Simulation summary

cubic Be3CdTe4 in P-43m, No. 215 was studied in hybrid DFT (HSE06), where its theoretical band gap equals 2.62 eV.
Within hybrid DFT (HSE06), monoclinic Hf2ZrZn3Al6 in C2/m, No. 12 is found to have a theoretical band gap of 0.00 eV.
tetragonal Mg2ScIn in P4/mmm, No. 123 was studied in r2SCAN+SOC, where its theoretical band gap equals 0.00 eV.
Within hybrid DFT (HSE06), NaAgF2 in C2/m is found to have a theoretical band gap of 3.60 eV.
trigonal ordered Sn0.0625Ge0.75Si0.1875 in P3m1, No. 156 (-1.5% biaxial strain in the (0001) plane) was studied in hybrid DFT (HSE06), where its theoretical band gap equals 0.18 eV.
Within hybrid DFT (HSE06), orthorhombic YSn in Cmcm, No. 63 is found to have a theoretical band gap of 0.00 eV.
Within hybrid DFT (HSE06), ZrW2S2Se4 in C2 is found to have a theoretical band gap of 0.00 eV.
rhombohedral MgHg3S2Te2 in R3m, No. 160 was studied in vdW-DF3-opt2, where its theoretical band gap equals 0.00 eV.
D019 Ni3Sn (-1.2% uniaxial strain along [1-100]) was studied in DFT (PBEsol), where its theoretical band gap equals 0.00 eV. In the lab, unstrained Ni3Sn (P63/mmc) shows a band gap of 0 eV (metallic, no gap).
rhombohedral PtHgF6 in R-3, No. 148 was studied in LDA+U, where its theoretical band gap equals 2.01 eV.
rhombohedral Rb4MgP2 in R-3m, No. 166 was studied in HSEsol, where its theoretical band gap equals 0.99 eV.
Within DFT (PBEsol), cubic BaZrO3 is found to have a theoretical band gap of 3.17 eV. As measured, it has a band gap of 5.3 eV (cubic perovskite).
monoclinic CaP in C2/m, No. 12 (on the lattice of BaP) was studied in hybrid DFT (HSE06), where its theoretical band gap equals 0.43 eV.
β-NaFeO2-type MgSiN2 (+2.25% biaxial strain in the (100) plane) was studied in DFT (LDA), where its theoretical band gap equals 4.08 eV. Experimentally, unstrained MgSiN2 (Pna21) has a band gap of 5.6 eV (X-ray emission and absorption).
Within MS1, trigonal ordered Mg0.5Zn0.5S in P3m1, No. 156 (+3% uniaxial strain along [1-100]) is found to have a theoretical band gap of 2.86 eV.
Within DFT (r2SCAN), MgLaCuAu in R3m is found to have a theoretical band gap of 0.00 eV.
Within DFT (PBEsol), tetragonal VPdSi2 in P4/mmm, No. 123 is found to have a theoretical band gap of 0.00 eV.
YTaN2O in Fmm2 was studied in B3PW91, where its theoretical band gap equals 2.73 eV. Measurements on YTaN2O (alloy, Pnma) find a band gap of 2.1 eV (diffuse reflectance).
Within hybrid DFT (HSE06), Hf4InPC2 in P-6m2 is found to have a theoretical band gap of 0.00 eV.
trigonal BaLaPd2P2 in P-3m1, No. 164 (at 1.5 GPa) was studied in hybrid DFT (HSE06), where its theoretical band gap equals 0.00 eV.
orthorhombic K2NaLiZn2S4 in C222, No. 21 was studied in SCAN, where its theoretical band gap equals 2.62 eV.
BaZnGa2Ge in I-4m2 was studied in BEEF-vdW, where its theoretical band gap equals 0.00 eV.
tetragonal Mg2CdZnO4 in P-4m2, No. 115 (+3% biaxial strain in the (001) plane) was studied in DFT (PBEsol), where its theoretical band gap equals 1.31 eV.
Within HISS, Nb2W3Mo4 in P-3m1 is found to have a theoretical band gap of 0.00 eV.
Within optB86b-vdW, tetragonal MgVPd2 in P4/mmm, No. 123 is found to have a theoretical band gap of 0.00 eV.
Within hybrid DFT (HSE06), rhombohedral ordered Mg0.5Zn0.5Se in R-3m, No. 166 (+2% biaxial strain in the (0001) plane) is found to have a theoretical band gap of 1.15 eV.
Within B3PW91, Ba2GaSbO6 in Fm-3m is found to have a theoretical band gap of 2.26 eV.
Within LAK, tetragonal BaAuCuGe2 in I-4m2, No. 119 is found to have a theoretical band gap of 0.00 eV.
Within HSE12s, LuHfZr2 in Cmmm (on the lattice of ScHfZr2) is found to have a theoretical band gap of 0.00 eV.
NiAu2Ga in Pmmm was studied in hybrid DFT (HSE06), where its theoretical band gap equals 0.00 eV.
Within DFT (LDA), rhombohedral YAgSSe in R-3m, No. 166 is found to have a theoretical band gap of 1.34 eV.
In2AlGaAs2Sb2 in Pm was studied in AM05, where its theoretical band gap equals 0.00 eV.